DFT results

Q: What does HSE06+D3(BJ) give for C₅H₅NO₃S [P2₁/c]?
A: The V/N is 9.7 Å^3/atom.
Experiment gives C5H5NO3S (P21/c) a volume of 10.26 Å³/atom (298 K, diffraction).

Task: estimate the GFN1-xTB (tight binding) result for 1T-WS₂.
Answer: bulk modulus B0 64 GPa
Measurements on WS2 (P63/mmc) find a bulk modulus of 61 GPa.

Task: estimate the mBEEF result for In₂Al₂PAs₃ [Cmm2] (-1.5% biaxial strain in the (001) plane).
Answer: energy relative to the unstrained structure 4.213 meV atom⁻¹ and average in-plane stress (σxx + σyy)/2 (tensile > 0) -1.696 GPa

Q: What does DFT (r2SCAN) give for Nb₂SbO₇F [Cmmm] (-3% biaxial strain in the (001) plane)?
A: The average electron effective mass is 0.74 m₀.

Q: What does DFT-PBEsol give for Na₃Mn₂BiO₆ [C2/m]?
A: The V/N is 12.2 Å^3/atom.

Task: estimate the DFT (LDA) result for CdScPdNi [F-43m].
Answer: V/N 15.2 Å^3/atom

Q: What does rMS-RPBEl give for A15 Nb₃Ir?
A: The density of states within about 0.2 eV of the Fermi energy is 0.637 states/eV per atom.

Task: estimate the PET-OMat-S+D3(BJ) (machine-learned potential) result for C₂H₆N₁₀O₂ [P1̄] (at 6 GPa) (remark: doubtful: it relaxed to a cell whose proportions differ from the given one's by over 8%; without LO-TO splitting).
Answer: highest-frequency Γ mode without LO–TO splitting 3078 cm⁻¹

Task: estimate the AM05 result for NiAg₂Mn₂O₆ [R3] (at 4 GPa).
Answer: magnetic moment 0.18 μB per atom

Q: What does HSEsol give for AuZn₅ [Cmmm]?
A: The density of states within about 0.2 eV of the Fermi energy is 0.222 states/eV per atom.

Task: estimate the Stillinger-Weber (force field) result for Zn₄Cd₆SeSTe₈ [P1].
Answer: V/N 30.0 Å^3/atom

Task: estimate the hybrid DFT (HSE06) result for Ag₃Mn₃VS₈ [R3̄m] (-0.75% biaxial strain in the (0001) plane).
Answer: largest on-site spin moment 3.924 Bohr magnetons

Q: What does DFT-PBEsol give for In8P3Sb5 [Cm] (Cm order with 46% unlike pairs)?
A: The ΔEf is -0.08 eV atom⁻¹.

Task: estimate the r²SCAN+rVV10 result for MoSiO₂ [P3m1] (at 1 GPa).
Answer: ΔV/V -0.933 %

Task: estimate the PET-OMAD-S (machine-learned potential) result for NbRh₂Al₅ [Cm] (remark: without LO-TO splitting).
Answer: highest-frequency Γ mode without LO–TO splitting 396 cm⁻¹

Q: What does PET-MAD-S 1.6 (machine-learned potential) give for BaSeI [Immm]?
A: The bulk modulus B0 is 18 GPa.